With r²SCAN+D3(BJ), we obtain for K₂AcLaS₄ in P2/m a volume of 29.6 Å³/atom. With DFT (r2SCAN), we obtain for RbAlPH in P6₃mc (biaxial ε∥ = +3%, (0001) plane) a volume of 22.7 Å³/atom. With SevenNet-0 (machine-learned potential), we obtain for Ag₃SF₂ in C2/m a volume of 16.8 Å³/atom. With r²SCAN+SOC, we obtain for GaAl4PSb4 in R3m (+3% biaxial strain in the (0001) plane) a volume of 28.7 Å³/atom. Calculations on Ti₂ZnN MAX phase (biaxial ε∥ = -1%, (0001) plane) with TM yield a volume of 12.8 Å³/atom. Calculations on Sc9Ni2Pd in Immm with PET-OMat-S (machine-learned potential) yield a volume of 20.5 Å³/atom. When ZnGeP2 (I-42d) is measured, the volume is 20.05 Å³/atom (diffraction). With r²SCAN+D3(BJ), we obtain for chalcopyrite-type ZnGeP₂ a volume of 19.6 Å³/atom. Calculations on Ti2CuGe in P4/mmm (+1% biaxial strain in the (001) plane) with r²SCAN+rVV10+SOC yield a volume of 14.7 Å³/atom. With PET-OMat-S (machine-learned potential), we obtain for IrRhSn₄ in P4/mmm a volume of 22.1 Å³/atom. In experiments on MoO2 (P42/mnm), the volume is 11.02 Å³/atom (diffraction). With SCAN+rVV10, we obtain for tetragonal MoO₂ a volume of 11.4 Å³/atom. Calculations on YAuSTe in R-3m with PET-OMAD-S (machine-learned potential) yield a volume of 24.6 Å³/atom. Calculations on ZnNbF₆ in P312 with MS-PBEl yield a volume of 13.5 Å³/atom. Calculations on CoNiTe₄ in P2₁/c with DFT (r2SCAN) yield a volume of 21.3 Å³/atom. With hybrid DFT (HSE06), we obtain for TiMo₅ in Cmmm a volume of 15.4 Å³/atom. Calculations on Na₄Ca₄AsP₃ in P-43m with DFT-PBEsol yield a volume of 25.7 Å³/atom. With BEEF-vdW, we obtain for Ag₂CdGeS₂Se₂ in Fmm2 a volume of 26.2 Å³/atom. Calculations on Sn4S7Se in R3m (at 6 GPa) with DFT (r2SCAN) yield a volume of 21.6 Å³/atom. With hybrid DFT (HSE06), we obtain for LuScAu₂O₆ in P2/m a volume of 13.4 Å³/atom. With hybrid DFT (HSE06), we obtain for CaMn2As2 in P-3m1 (+3% biaxial strain in the (0001) plane) (remark: not the ground state) a volume of 24.0 Å³/atom. Calculations on Li₂BaCaSb₂ in P-3m1 with DFT (r2SCAN) yield a volume of 28.0 Å³/atom. With DFT (LDA), we obtain for Hf₂SiN in Immm a volume of 14.5 Å³/atom. Calculations on Be₃Hg₃S₄Se₂ in P3m1 with DFT (r2SCAN) yield a volume of 20.6 Å³/atom. With SevenNet-0 (machine-learned potential), we obtain for CaLaPdCu in Amm2 a volume of 24.6 Å³/atom. Calculations on BaBi₂ZrO₆ in R-3 with WC yield a volume of 17.3 Å³/atom. Calculations on HfTaN₂ in P-3m1 with PET-OMAD-S (machine-learned potential) yield a volume of 11.2 Å³/atom. With PBEsol+D3(BJ), we obtain for CsRbH2Cl4 in I422 a volume of 25.2 Å³/atom. With DFT-PBEsol, we obtain for Hf2CrN3 in Immm (+1.5% biaxial strain in the (001) plane) a volume of 10.8 Å³/atom. With DFT (r2SCAN), we obtain for MoCu₃ in P6₃/mmc a volume of 12.6 Å³/atom. With DFT (r2SCAN), we obtain for RaCd₂Bi₂ in P-3m1 a volume of 36.2 Å³/atom. With r²SCAN+D3(BJ)-ATM, we obtain for LiCdInSe₃ in P1 a volume of 26.6 Å³/atom. With DFT (r2SCAN), we obtain for Ge₄Sn₂S₄TeSe in Cm (biaxial ε∥ = -1.5%, (001) plane) (remark: doubtful: it relaxed to a cell whose proportions differ from the given one's by over 8%) a volume of 23.9 Å³/atom. Calculations on SrCo₂Ga₂ in I4/mmm with SevenNet-0 (machine-learned potential) yield a volume of 18.0 Å³/atom.